## InGa₄P₂As₃ (I-4m2), (1 0 0) slab, 6.0 Å thick
DFT (r2SCAN) results
theoretical smallest direct gap: 1.003 eV

## SnSSe (C2/c), nanosheet, 3-layer-thick film
HSE06+D3 results
theoretical smallest direct gap: 2.003 eV

## Ca₃Zn₂As₄ (C2/m), (0 1 0) slab, 8.2 Å thick
hybrid DFT (HSE06) results
theoretical smallest direct gap: 0.701 eV

## MgYCuP₂ (P3m1), (11-20) slab, 12.0 Å thick
hybrid DFT (HSE06) results
theoretical smallest direct gap: 1.718 eV

## MgBeSe2 (Cm), (010) surface, 5.8 Å film
HISS results
theoretical smallest direct gap: 3.737 eV

## BaAl₂S₄ (I422), (1 0 0) slab, 11.5 Å thick
HSEsol+SOC results
theoretical smallest direct gap: 4.377 eV
observed: bulk BaAl2S4 (cubic, Pa-3): band gap 4.1 eV

## CsNa₂Bi (P-3m1)
DFT (PBEsol) results
remark: doubtful: the gap is so narrow that the bands may be crossed or inverted
theoretical smallest direct gap: 0.122 eV

## Zr₂Sn₃S₅Se₅ (Cm), nanosheet, layer count 1
rVV10 results
remark: doubtful: the gap is so narrow that the bands may be crossed or inverted
theoretical smallest direct gap: 0.509 eV

## Zr2Sn3Se10 (C2/m), sheet, 1 layer
DFT (LDA) results
theoretical smallest direct gap: 0.827 eV

## RaGa₂Br₆ (R3), nanosheet, layer count 1
HSE06+D3(BJ) results
theoretical smallest direct gap: 4.615 eV
direction-averaged hole mass mh (harmonic mean): 7.581 m_0

## HfO₂ (P4₂/nmc)
PBE0@PBE results
theoretical smallest direct gap: 7.376 eV
observed: HfO2 (phase not stated): smallest direct gap 5.9 eV

## wolframite-type MgMoO₄ (P2/c)
r2SCAN+D3(BJ)-ATM results
theoretical smallest direct gap: 2.962 eV
observed: MgMoO4 (C2/m): optical gap 4.97 eV (the energy at which the edge's Urbach tails converge, from 100 to 500 K, by optical absorption, on a single crystal)